When a neutral selenium-site vacancy in Mo3VS6Se2 (P-6m2) (calculated in a cell of 36 atoms) is calculated with HSE06 hybrid DFT (remark: doubtful), the net spin magnetization integrated over the cell is 0.500 μB and the largest single-site spin moment (m_max) is 0.152 μB.

We ran r2SCAN meta-GGA on SrRu4Sb12 (Im-3) and found that its cell length a is 9.356 Å. Experimentally, SrRu4Sb12 (Im-3) has a = 9.289 Å (powder, X-ray diffraction).

We ran DFT (PBEsol) on a neutral O vacancy (site 4 of 6) in Ca4LuB3O10 (Cm) (36-atom cell, from the pure elements) and found that its defect formation enthalpy ΔHf is 6.32 eV.

We ran r2SCAN meta-GGA on a silicon-for-boron substitution in Ca2BN2F (Pnma) (site fraction 1/8) and found that its substitution energy is 3.14 eV.

We ran r2SCAN meta-GGA on Se substituting for Sn in antiperovskite Sr3SnO (Pm-3m) (1 in 8) (remark: doubtful) and found that its substitution energy is -0.24 eV.

When the (11-20) surface of AlB3N4 (R3m) (4.0 Å film) is calculated with HSE06 hybrid DFT, the conduction band minimum below the vacuum level is 4.00 eV.

When a tantalum-for-scandium substitution in Mg2ScPd (Cmcm) (site fraction 1/6) is calculated with HSE06 hybrid DFT, the electronic density of states near the Fermi level (within about 0.4 eV) is 0.522 states/eV per atom.

When W2Pd12InGa (I4/mmm) is calculated with DFT (PBEsol), the electronic density of states near the Fermi level (within about 0.4 eV) is 0.637 states/eV per atom and the ΔH_mix relative to WPd6In (P4/mmm) and WPd6Ga (P4/mmm) is 4.064 meV/atom.